Simulation summary

HSE06 run on lithium peroxide (space group P4_2/mmc) finished: calculated bandgap = 0.00 eV [lab value: LiO (P63/mmc): optical gap = 3.0 eV (powder, 295 K, UV/Vis diffuse reflectance)]
LDA run on WHf3Se2Te6 (space group P3m1) (remark: doubtful: it includes the strain energy of another functional's geometry) finished: formation energy per atom = -0.57 eV per atom